Calculated properties

trigonal Al6As2P3Sb (space group No. 156); PW91; average volume per atom 23.5 Å^3/atom
trigonal C2GeW (space group No. 156); MACE-MPA-0 (machine-learned potential) (remark: without LO-TO splitting); ω_max(Γ) 676 1/cm
cubic aluminum (space group No. 225); DFT-r2SCAN; D_calc 2.823 g/cc; mean distance to the closest neighbouring atom 2.821 Å; unit-cell edge length a 3.989 Å; d_min(Al–any atom) 2.821 Å; vs measured: density 2.7 g/cm³ (fcc), a = 4.05 Å (fcc, 298 K, X-ray diffraction)
orthorhombic lithium fluoroborate (space group No. 63); PBEsol+U (remark: doubtful: it relaxed to a cell whose proportions differ from the given one's by over 8%); calculated minimum direct energy gap 8.818 eV
8H-zinc(II) sulfide, -1.5% biaxial strain in the (0001) plane; HSE06@PBE; calculated minimum direct energy gap 3.443 eV; vs measured: unstrained ZnS (8H, P63mc): band gap 3.83 eV
LiBiO3 (space group R3c); DFT-PBEsol (remark: without LO-TO splitting); ω_max(Γ) 613 1/cm
α-lithium nitride; DFT-PBEsol (remark: doubtful); static dielectric constant 11.0; vs measured: static permittivity 10.5 (in the basal plane, infrared reflectivity)
Ca5CdO6 (space group Cm); DFT-PBEsol (remark: doubtful); hole effective mass mh* harmonically averaged over directions 2.012 mₑ